DFT (PBEsol) predicts that Ag2Rh3Zn [P4/mmm] (remark: without LO-TO splitting) has an ω_max(Γ) of 246 1/cm.
DFT (PBEsol) gives Li2NaZnF6 [I4/m] (remark: without LO-TO splitting) an ω_max(Γ) of 627 1/cm.
r2SCAN meta-GGA predicts that LaPtBiO6 [P312] (remark: without LO-TO splitting) has an ω_max(Γ) of 649 1/cm.
optPBE-vdW predicts that NbPt3 [Pm-3m] (in the NbRh3 lattice) (remark: without LO-TO splitting) has an ω_max(Γ) of 206 1/cm.
r2SCAN meta-GGA gives LuScAl4S8 [C2/m] (in the LuScIn4S8 lattice) (remark: without LO-TO splitting) an ω_max(Γ) of 294 1/cm.
r2SCAN meta-GGA predicts that RbInSe [Cmcm] (ε = +2% along [010], all other strain components zero) (remark: without LO-TO splitting) has an ω_max(Γ) of 180 1/cm.
HSE06 hybrid DFT predicts that Y3As2Bi [P-3m1] (under biaxial strain of +1.6% in the (0001) plane) (remark: without LO-TO splitting) has an ω_max(Γ) of 203 1/cm.
PET-OMat-S (machine-learned potential) predicts that Ca2FeO3 [P-3m1] (remark: without LO-TO splitting) has an ω_max(Γ) of 493 1/cm.
PET-OMAD-S (machine-learned potential) predicts that Ca2PbTe3 [P-3m1] (remark: without LO-TO splitting) has an ω_max(Γ) of 214 1/cm.
HSE06 hybrid DFT gives wolframite-type NiMoO4 [P2/c] (remark: not the ground state; without LO-TO splitting) an ω_max(Γ) of 898 1/cm. In experiments on it, the highest zone-centre phonon is 852 cm⁻¹ (polycrystal, 295 K, Raman spectroscopy).
r2SCAN meta-GGA predicts that RbNbCl6 [R-3] (P = 8 GPa) (remark: without LO-TO splitting) has an ω_max(Γ) of 403 1/cm.
r²SCAN+rVV10 predicts that W3SnSe4Te4 [Pmm2] (in the W3VSe4Te4 lattice) (remark: without LO-TO splitting) has an ω_max(Γ) of 274 1/cm.
DFT (PBEsol) gives InGa4Sb5 [R3m] (under biaxial strain of -1.2% in the (0001) plane) (remark: without LO-TO splitting) an ω_max(Γ) of 219 1/cm.
DFT (PBEsol) predicts that Rb4TeSe [P4/mmm] (remark: without LO-TO splitting) has an ω_max(Γ) of 96 1/cm.
HSE06 hybrid DFT gives Co2HfSi2 [I4/mmm] (+1.5% biaxial strain in the (100) plane) (remark: without LO-TO splitting) an ω_max(Γ) of 505 1/cm.
DFT (PBEsol) predicts that Zr2Ni2Sn [Cmmm] (under biaxial strain of -0.75% in the (010) plane) (remark: without LO-TO splitting) has an ω_max(Γ) of 262 1/cm.